Calculated properties

YPtSiGe (space group C2/m), superlattice with 2/2 periodicity
functional: PET-OMAD-S (machine-learned potential)
volume: 18.4 Å³/atom

orthorhombic PtSi
functional: HSE06
volume: 14.9 Å³/atom
experimental value: volume 14.79 Å³/atom (diffraction)

AlGaTeSSe (space group Cc), 1 + 1 superlattice
functional: r2SCAN
volume: 28.8 Å³/atom

ZrTiMn2Co2 (space group P-4m2), 2 + 2 superlattice
functional: r2SCAN
remark: doubtful
volume: 14.3 Å³/atom

TaMnNi2 (space group I4/mmm)
functional: MS-B86bl
volume: 12.5 Å³/atom

TlAgS (space group P4/nmm)
functional: rev-vdW-DF2
volume: 23.4 Å³/atom

CsRbAgCuTe2 (space group P3m1), superlattice with 1/1 periodicity
functional: HSE06
volume: 34.8 Å³/atom

MgZnSbN3 (space group Cm), superlattice with 2/2 periodicity
functional: r2SCAN
volume: 13.2 Å³/atom

Y2InGaC2O2 (space group P3m1), 1 + 1 superlattice
functional: MACE-MPA-0 (machine-learned potential)
volume: 15.2 Å³/atom

ordered Si0.5Ge0.5SSe (space group C2/m), superlattice with 1/1 periodicity
functional: rev-vdW-DF2
volume: 26.7 Å³/atom

Zr3Cu2In (space group P4/mmm)
functional: PBEsol
volume: 18.2 Å³/atom

Ti2CoAl2 (space group I4mm)
functional: r2SCAN
volume: 14.5 Å³/atom

ordered BaMg2Zn0.5Cd0.5Au (space group P4mm), superlattice with 2/2 periodicity
functional: HSEsol+SOC
volume: 25.8 Å³/atom

MnFeCo2Si2 (space group Pmc21), superlattice with 1/1 periodicity
functional: HSE06
remark: doubtful
volume: 11.9 Å³/atom

VCrPt2 (space group P4/mmm), 4 + 4 superlattice
functional: PBEsol
volume: 13.5 Å³/atom

ordered Ba0.5Sr0.5O (space group P-6m2), superlattice with 1/1 periodicity
functional: WC
volume: 18.2 Å³/atom